DFT results

## 2H-MoSe2
r2SCAN+rVV10 results
E_exf: 23.1 meV/Å^2
monolayer ionization potential: 5.59 eV
areal magnetization of an isolated monolayer: 0 μB per nm²
computed offset of the lowest direct gap above the band gap E_g in a free-standing single layer: 0.00 eV
computed bandgap difference ΔE_g (isolated layer minus bulk crystal): 0.58 eV

## SnV2O5 (space group C2/c)
r2SCAN+U results
maximum local magnetic moment: 1.46 μB
spontaneous magnetization: 0.00 T
ferromagnetic stabilization energy relative to the lowest competing magnetic order: -30 meV per magnetic atom

## CuTiO3 (space group P-1)
r2SCAN+U results
atomic volume: 11 Å³/atom

## ScVAsSe2 (space group P2/m)
r2SCAN+rVV10 results
formation energy per atom: -1.3 eV per atom

## Fe2Co (space group I4/mmm)
DFT (r2SCAN) results
magnetic moment per atom: 2.5 μB/atom

## Mn2BiSb (space group P4mm)
r2SCAN with spin-orbit coupling, self-consistent results
self-consistent r2SCAN magnetocrystalline anisotropy constant K: -7.01 MJ/m³
self-consistent r2SCAN magnetic anisotropy energy per magnetic atom: -2.519 meV

## LaMnFeCrN4 (space group P1), without spin polarization
DFT (r2SCAN) results
computed energy gap: 0.0 eV

## Ca3Sc2O6 (space group R-3c)
hybrid DFT (HSE06) results
magnetic moment per atom: 0.0 μB/atom

## NbWCo2 (space group R3m)
DFT (r2SCAN) results
remark: the magnetic order is undecided
maximum local magnetic moment: 1.87 μB
spontaneous magnetization: 0.29 T
magnitude of the spin polarisation P at the Fermi energy: 3 %
ferromagnetic stabilization energy relative to the lowest competing magnetic order: -6 meV per magnetic atom

## MgCu2As2 (space group P-3m1)
r2SCAN+rVV10 results
formation energy per atom: -0.2 eV per atom

## Heusler Pd2TiSn (110) surface
DFT (PBEsol) results
work function Φ: 4.5 eV

## Ca2MgCdAs2Cl2 (space group P3m1)
DFT (r2SCAN) results
atomic volume: 26 Å³/atom

## anti-Ruddlesden-Popper Ba4Sb2O (space group I4/mmm)
DFT (r2SCAN) results
computed energy gap: 1.0 eV

## Y3MoN5 (space group Pnma)
DFT (r2SCAN) results
formation energy per atom: -1.5 eV per atom

## HfCo3 (space group R-3m)
PBEsol with spin-orbit coupling in second variation results
PBEsol orbital moment on the atom with the largest magnetic moment: 0.12 μB

## CsSbO2 (space group C2/c)
AFQMC on cohesion (against r2SCAN) results
AFQMC correction to E_coh: 0.04 eV per atom

## FeOBr (space group P3m1)
r2SCAN+U+rVV10 results
shear elastic modulus: 24 GPa
modulus of elasticity: 64 GPa

## RhSF (space group C2/m)
hybrid DFT (HSE06) results
computed E_g^dir: 2.15 eV

## IrWO6 (space group R-3)
r2SCAN+U results
formation energy per atom: -1.4 eV per atom

## Rb3Ba7Ni5Ir5O30 (space group R3m)
DFT (r2SCAN) results
magnetic moment per atom: 0.0 μB/atom

## Zr3N (space group P-31m), (2-1-11) surface
DFT (r2SCAN) results
work function Φ: 3.7 eV

## Ta3N5 (space group Cmcm)
hybrid DFT (HSE06) results
atomic volume: 13 Å³/atom
experiment: volume = 12.82 Å³/atom (diffraction)

## ReN2 (space group P2_1/c)
DFT (PBEsol) results
shear elastic modulus: 265 GPa
modulus of elasticity: 655 GPa

## YTh2MnC3 (space group P4/mmm)
DFT (r2SCAN) results
density: 8.41 g/cc
energy relative to competing phases: 49 meV/atom
E_coh: 6.39 eV per atom
Fermi-level density of states: 0.42 per eV per atom